Task: estimate the DD-RSH-CAM with spin-orbit coupling result for ZnAs2 (space group P21/c).
Answer: calculated band gap 0.93 eV
In experiments on it, the band gap is 0.92 eV.

Task: estimate the G0W0 with spin-orbit coupling result for Zn5Te4Se (space group P3m1).
Answer: calculated band gap 1.50 eV

Q: What does HSE give for ordered Mg0.4Hg0.2Zn0.4Se (space group Cmc21)?
A: The calculated band gap is 2.22 eV.

Q: What does HSE give for red copper oxide (space group Pn-3m)?
A: The calculated band gap is 2.06 eV.
When Cu2O (Pn-3m) is measured, the band gap is 2.2 eV (direct).

Q: What does HSE give for Li2HgGeO4 (space group I-42m)?
A: The calculated band gap is 2.52 eV.

Q: What does GW (G₀W₀@r2SCAN) give for Rb2Cd(CO3)2 (space group R-3m) (start: r²SCAN)?
A: The calculated band gap is 6.03 eV.

Task: estimate the HSE result for stannite-type CuZn2InS4.
Answer: calculated band gap 2.06 eV

Q: What does DD-r2SCANH with spin-orbit coupling give for monoclinic gallium sesquioxide?
A: The calculated band gap is 5.50 eV.
Measurements on Ga2O3 (C2/m) find a band gap of 4.6 eV (β).

Task: estimate the G0W0 with spin-orbit coupling result for InAl2P3 (space group Cmc21).
Answer: calculated band gap 2.76 eV

Q: What does r2SCAN+rVV10 give for Cu2HgSiTe2Se2 (space group Fmm2)?
A: The calculated band gap is 0.13 eV.

Task: estimate the revTPSS result for tetrapalladium sulfide (space group P-421c).
Answer: calculated band gap 0.00 eV

Task: estimate the HSE result for cubic spinel zinc indate.
Answer: calculated band gap 2.95 eV

Q: What does HSE give for GeSeS (space group P21/c)?
A: The calculated band gap is 2.86 eV.

Q: What does HSE give for ordered RbIn0.5Al0.5F3 (space group Fm-3m)?
A: The calculated band gap is 5.23 eV.

Task: estimate the HSE result for Ho3GaS6 (space group Cmc21) (remark: 4f levels left out).
Answer: calculated band gap 3.04 eV
In the lab, it shows a band gap of 3.03 eV (powder, optical absorption edge).

Q: What does HSE give for Ba3Ta2O8 (space group I41/a)?
A: The calculated band gap is 5.52 eV.

Q: What does HSE give for cubic sodium chlorate?
A: The calculated band gap is 7.52 eV.

Q: What does HSE give for Li3CuV4O12 (space group C2)?
A: The calculated band gap is 1.83 eV.

Task: estimate the GGA-PBEsol result for Sc7Ga2Te2 (space group Imm2).
Answer: calculated band gap 0.00 eV

Q: What does HSE give for In2ZrSe3 (space group P21/m)?
A: The calculated band gap is 0.39 eV.

Task: estimate the DD-r2SCANH result for β-Al2TiO5 (space group Cmcm).
Answer: calculated band gap 5.93 eV

Task: estimate the r2SCAN+rVV10 result for MgPd3As (space group Pnma).
Answer: calculated band gap 0.00 eV

Q: What does DD-r2SCANH with spin-orbit coupling give for WF6 (space group Pnma)?
A: The calculated band gap is 9.94 eV.

Task: estimate the HSE result for K4MgF6 (space group R-3c).
Answer: calculated band gap 8.47 eV

Q: What does HSE give for Sb2Se2S (space group R-3m) (remark: without spin-orbit coupling)?
A: The calculated band gap is 0.17 eV.
Experimentally, Sb2Se2S (alloy, Pnma) has a band gap of 1.25 eV (nanostructure, optical absorption).

Q: What does HSE give for Zn4Ta2O9 (space group P-3c1)?
A: The calculated band gap is 4.78 eV.

Q: What does HSE give for disodium trititanate (space group P21/m)?
A: The calculated band gap is 4.81 eV.
In the lab, it shows an optical gap of 3.7 eV (pristine, undoped, UV-vis diffuse reflectance).

Q: What does HSE give for ordered Hg0.5Zn0.5Te0.75Se0.25 (space group C2)?
A: The calculated band gap is 0.94 eV.

Task: estimate the HSE result for SrZnMoF7 (space group P21/c).
Answer: calculated band gap 4.31 eV

Q: What does HSE give for NbSiO4 (space group Pmmn)?
A: The calculated band gap is 1.95 eV.

Task: estimate the HSE result for BaIn2O4 (space group P63).
Answer: calculated band gap 3.04 eV
When BaIn2O4 (monoclinic, P21/c) is measured, the band gap is 2.8 eV (powder, diffuse reflectance).

Task: estimate the HSE result for K2Nb3Cl9 (space group C2/m).
Answer: calculated band gap 1.63 eV